First-principles data

Task: estimate the PBEsol result for the (101̄0) face of ScInGa₂O₆ (space group P3̄m1) (11.5 Å slab).
Answer: electron affinity 4.54 eV

Task: estimate the r2SCAN result for the (112̄0) face of GaAlSbAs (space group R3m) (6.3 Å slab).
Answer: surface energy 0.69 J/m2

Task: estimate the PBE result for MgZnSiO₄ (space group Imma).
Answer: mean electronic relative permittivity 3.512 and long-wavelength refractive index (mean over directions) 1.874

Task: estimate the r2SCAN result for a cesium atom occupying a barium lattice site in BaCuZnAs₂ (space group I4̄m2) (1-in-5 replacement) (remark: doubtful: it includes the strain energy of another functional's geometry).
Answer: substitution energy 2.18 eV

Q: What does PBE give for the (100) face of CdHgSe₂ (space group Pmn2₁) (11.0 Å slab)?
A: The surface energy is 0.16 J/m2.

Task: estimate the revPBE result for the (100) surface of Cs2LiVS4 (space group Fddd) (5.8 Å film).
Answer: ionization potential 3.53 eV

Q: What does PBEsol give for the (101̄0) face of wurtzite cadmium selenide (space group P6₃mc) (18.7 Å slab)?
A: The surface energy is 0.31 J/m2.

Task: estimate the HSE06@PBE result for the (101̄0) face of wurtzite gallium arsenide (space group P6₃mc) (6.9 Å slab).
Answer: computed band gap 1.70 eV
In the lab, bulk GaAs (zincblende, F-43m) shows a band gap of 1.42 eV (300 K, spectroscopic ellipsometry).

Q: What does PBEsol give for InAl3C3 (space group P-6m2)?
A: The density of states within about 0.4 eV of the Fermi level is 0.258 states/eV per atom.

Task: estimate the rVV10 result for a two-dimensional (2D) nanosheet of PbSnO₂ (space group I4̄m2) (1-layer).
Answer: cleavage energy 0.50 J/m2

Q: What does PBE0@PBE give for the (100) surface of Nb2O5 (space group Pmmn) (9.5 Å film)?
A: The ionization potential is 7.87 eV.
Experimentally, Nb2O5 (phase not stated) has an ionisation energy of 7.79 eV.

Q: What does PET-MAD-S 1.6 (machine-learned potential) give for Ti2NbN3 (space group I4/mmm)?
A: The formation energy is -1.70 eV/atom.

Task: estimate the PBE result for the (101̄0) face of NiPt (space group R3̄m) (4.7 Å slab).
Answer: work function 5.22 eV

Task: estimate the LDA result for the (112̄0) face of MgAl₂Si₂ (space group P3̄m1) (4.1 Å slab).
Answer: electron affinity 4.42 eV

Q: What does PET-MAD-S 1.6 (machine-learned potential) give for PdCoOSe (space group R3m)?
A: The lowest optical phonon at the zone centre (negative if imaginary) is 97.14 cm⁻¹.

Q: What does PET-OMAD-S (machine-learned potential) give for a sheet of NbW2S5Se (space group Cm) (1 layer) (remark: doubtful: it includes the strain energy of another functional's geometry)?
A: The formation energy is -0.94 eV/atom.